DFT results

According to PBEsol, a Pt_{Co} center (next to 4 Co, 4 Fe and 4 Ni) in tetragonal Fe₂Co₃Ni₃ in P4mm, #99 (16.7% Pt) has a lattice constant a of 3.527 Å, a lattice constant c of 7.015 Å, a mean distance from the doped site to its 12 nearest neighbours of 2.523 Å and a change in volume per atom of 3.333 %.
At the PBEsol level, orthorhombic Al₅P₂As₃ in Imm2, #44 shows a lattice constant a of 3.959 Å, a lattice constant b of 19.78 Å and a lattice constant c of 5.591 Å.
At the PBEsol level, CsCl-type RhIn in Pm3̄m, #221 shows a lattice constant a of 3.190 Å, a density of 11.14 g/cm³, a mean distance to the nearest neighbour of 2.763 Å and a shortest distance between two atoms of 2.763 Å. When it is measured, a = 3.196 Å (diffraction).
At the rev-vdW-DF2 level, rhombohedral MnPSe₃ in R3̄, #148 (remark: not the ground state) shows a lattice constant a of 6.307 Å, a lattice constant c of 19.64 Å, a density of 4.754 g/cm³, a mean distance to the nearest neighbour of 2.326 Å and a mean spacing of the layers of 6.546 Å. In experiments on it, a = 6.394, c = 20.019 Å (100 K).